Crystal; Symmetry; Case; Theory; Remark; Computed bandgap [eV]; measured
MgRaPH; P3m1, no. 156; biaxially strained by -1% in the (0001) plane; HSE06 hybrid DFT; -; 2.71; -
TaSrNO2; P4mm, no. 99; using the BaTaNO2 cell parameters; HSE06 hybrid DFT; doubtful: two programs disagree under PBEsol; 2.78; unstrained TaSrNO2 (perovskite, I4/mcm): optical gap = 2.1 eV (powder, from absorption onset wavelength, diffuse reflectance)
ordered Cs0.5Rb0.5CdP; P4mm, no. 99; biaxially strained by -1.6% in the (001) plane; HSE06 hybrid DFT; -; 1.12; -
Ta3W2Mo; P3m1; -; HSE06 hybrid DFT; -; 0.00; -
ordered AgIn0.5Ga0.5F3; C2/m, no. 12; using the Ag2AuGaF6 cell parameters; HSE06 hybrid DFT; -; 2.27; -
PdAu; Pmmn, no. 59; using the AuCu cell parameters; r2SCAN meta-GGA; -; 0.00; -
ordered CaS0.5Se0.5; P4/mmm, no. 123; using the Sr2SSe cell parameters; AM05; -; 2.44; -
Al3CuCoIr; P4mm, no. 99; -; r2SCAN meta-GGA; -; 0.00; -
Mg2PbZnSe4; I-42m; -; B1WC; -; 2.10; -
CuO2; Immm, no. 71; -; r2SCAN meta-GGA; -; 0.00; -
ZnSiN2; R-3m, no. 166; under 8 GPa pressure; HSE06@PBE; -; 3.86; -
ThNF; R-3m, no. 166; -; DD-RSH-CAM; -; 4.22; band gap = 3.0 eV (approximate experimental value)
Ba2GeO4; Fddd; on the lattice of Ba2SiO4; SCAN+rVV10; -; 4.38; -
BiBaO2Br; I4mm, no. 107; using the BaBiO2I cell parameters; HSE06 hybrid DFT; -; 2.81; -
Au3K2Cs; P4/mmm, no. 123; -; rSCAN; -; 0.20; -
Al6As5Sb; C222, no. 21; under 3 GPa pressure; B3LYP; -; 2.38; -
Cu2SrGe; R-3m, no. 166; -; DFT-LDA; -; 0.00; -
Mg6SO3Se2; P1, no. 1; -; HSE06 hybrid DFT; -; 2.75; -
ordered In0.75Al0.25P; Pm, no. 6; -; evGW0@r2SCAN; -; 2.04; In0.75Al0.25P (alloy, P63mc): band gap = 2.05 eV (nanostructure, 300 K, cathodoluminescence)
SnGe7C4; P3m1; -; AM05; -; 0.00; -
ordered Si0.75Ge0.25S2; P1, no. 1; -; rVV10; -; 2.17; -
ordered Rb0.6Na0.2Li0.2I; Imm2, no. 44; -; DFT (PBEsol); -; 3.46; -
ordered Ga0.25Al0.75P0.5As0.5; Pmm2, no. 25; -; DFT (PBEsol); -; 1.33; -
SrTiPd2Al; I-4m2; -; MS1; -; 0.00; -
ordered Cd0.75Zn0.25Se0.75Te0.25; P3m1, no. 156; -; M05; -; 2.41; -
stannite ZnCu2GeS4; -; +1.6% [001] uniaxial strain; HISS; -; 2.38; unstrained ZnCu2GeS4 (stannite, I-42m): band gap = 2.25 eV (300 K, direct)
SnAu8; I4/mmm, no. 139; using the Pt8Sn cell parameters; HSE03; -; 0.00; -
MoHf3N4; I4/mmm, no. 139; -; PBEsol+DMFT; -; 0.00; -
SiGe; P-4m2; +2% uniaxial strain along [100]; rSCAN; -; 0.43; Si0.5Ge0.5 (alloy, amorphous): optical gap = 1.43 eV (film, hydrogenated a-Si,Ge:H, about 50 at.% Ge, magnetron sputtered, Tauc plot)
Y4O4I3Br; Cm; -; r2SCAN+D3(BJ); -; 3.51; -
PtZnMoTa; Pmmm, no. 47; -; MS-PBEl; -; 0.00; -
BiK2Cs; Fm-3m, no. 225; -; r2SCAN meta-GGA; -; 0.96; -